Simulation summary

When SnH4 (tin tetrahydride) (C2/c, #15) (at 2 GPa) is calculated with optPBE-vdW, the theoretical direct band gap is 4.822 eV.
We ran r2SCAN+D3(BJ) on BaN6 (barium azide) (Fddd, #70) and found that its theoretical direct band gap is 4.214 eV.
When Zr2Te3SeCl4 (Cm) (+1.5% shear strain between [100] and [010]) is calculated with hybrid DFT (HSE06), the theoretical direct band gap is 1.778 eV, the strain energy Es is 0.598 meV per atom and the shear stress σs is 0.337 GPa.
We ran hybrid DFT (HSE06) on macedonite (PTO) and found that its theoretical direct band gap is 3.878 eV.
We ran OFR2 on orthorhombic calcium metagermanate perovskite (-2.25% biaxial strain in the (100) plane) and found that its theoretical direct band gap is 2.812 eV.
When Lu2MgGeO6 (R3, #146) (on the lattice of MgIn2GeO6) is calculated with B3PW91, the theoretical direct band gap is 6.484 eV.
We ran LMBJ on TlAgGeF6 (P312, #149) (-4.5% biaxial strain in the (0001) plane) and found that its theoretical direct band gap is 4.936 eV.
We ran hybrid DFT (HSE06) on ScGa2AlN4 (Pmm2) (+2% uniaxial strain along [100]) and found that its theoretical direct band gap is 3.987 eV.
When MoMgN2 (P6_3/mmc, #194) (-1.5% biaxial strain in the (10-10) plane) is calculated with hybrid DFT (HSE06), the theoretical direct band gap is 2.215 eV.
We ran GW (G0W0@PBE) on B1 calcium telluride (-3.6% biaxial strain in the (001) plane, other dimensions held) and found that its theoretical direct band gap is 3.675 eV.
When PtSrO3 (Imma, #74) is calculated with hybrid DFT (HSE06), the theoretical direct band gap is 1.400 eV.
When Ca3PCl3 perovskite is calculated with TPSSh, the theoretical direct band gap is 2.597 eV.
We ran B3LYP on TiLa2MgO6 (R-3, #148) and found that its theoretical direct band gap is 5.262 eV.
When Cu2ZnSnS4 (copper zinc tin sulfide) (I-4, #82) (+1% uniaxial strain along [001]) is calculated with evGW0@r2SCAN, the theoretical direct band gap is 1.018 eV.
When scheelite zirconium germanate (+1.6% biaxial strain in the (100) plane, other dimensions held) is calculated with hybrid DFT (HSE06), the theoretical direct band gap is 5.821 eV, the strain energy Es is 8.174 meV per atom and the average in-plane stress (σxx + σyy)/2 (tensile > 0) is 7.552 GPa.
We ran hybrid DFT (HSE06) on Hf2TiS4Se2 (P-3m1, #164) and found that its theoretical direct band gap is 0.720 eV and its direction-averaged hole mass mh (harmonic mean) is 0.320 m0.
When InAuTi (F-43m, #216) (+2% biaxial strain in the (001) plane) is calculated with r2SCAN0, the theoretical direct band gap is 1.756 eV.
When ZnSr2O3 (Pnma, #62) (+2% biaxial strain in the (100) plane, other dimensions held) is calculated with hybrid DFT (HSE06), the theoretical direct band gap is 4.059 eV.
We ran evGW0@r2SCAN on AlB3N4 (P-4m2, #115) (+1.5% uniaxial strain along [110]) and found that its theoretical direct band gap is 5.120 eV.
When SnCd2K2Te4 (C2/m, #12) is calculated with hybrid DFT (HSE06), the theoretical direct band gap is 1.723 eV.
When GaIn3Sc3N7 (R3m, #160) (-0.5% biaxial strain in the (0001) plane) is calculated with DFT (LDA), the theoretical direct band gap is 0.736 eV.
We ran DD-RSH-CAM on SiGeO4 (P21212) and found that its theoretical direct band gap is 7.351 eV.
When Mg3O2Se (Immm, #71) is calculated with hybrid DFT (HSE06), the theoretical direct band gap is 2.035 eV.
When Ca3SiO5 (P-43m) is calculated with GW (G0W0@HSE06), the theoretical direct band gap is 5.819 eV.
We ran hybrid DFT (HSE06) on ZnLiCsF6 (P312, #149) (+3% shear strain between [11-20] and [1-100]) (remark: doubtful) and found that its theoretical direct band gap is 0.478 eV.
We ran hybrid DFT (HSE06) on Al2Te3 (aluminium telluride) (Imm2, #44) and found that its theoretical direct band gap is 1.806 eV. In experiments on Al2Te3 (hexagonal, P63mc), the band gap is 2.2 eV.
We ran HSEsol on Hg2GeTe4 (I-4, #82) and found that its theoretical direct band gap is 0.794 eV. Measurements on Hg2GeTe4 (I-4) find a band gap of 0.4 eV (polycrystal, Goldsmid-Sharp estimate from the measured Seebeck maximum).
When KTe (dipotassium ditelluride) (Pbam, #55) (-2.4% biaxial strain in the (001) plane, other dimensions held) is calculated with LDA (VWN), the theoretical direct band gap is 0.829 eV.
We ran evGW0@PBEsol on PbCaSeO6 (P312, #149) and found that its theoretical direct band gap is 3.528 eV.
When SnHfPb2O6 (Imm2, #44) (on the lattice of Pb2HfTiO6) is calculated with hybrid DFT (HSE06), the theoretical direct band gap is 3.018 eV.
We ran hybrid DFT (HSE06) on ZrK2TeO6 (Fm-3m, #225) and found that its theoretical direct band gap is 4.142 eV.
We ran DFT-PBEsol on GaZn2NaO4 (I-42m, #121) (-1% biaxial strain in the (110) plane) and found that its theoretical direct band gap is 1.557 eV.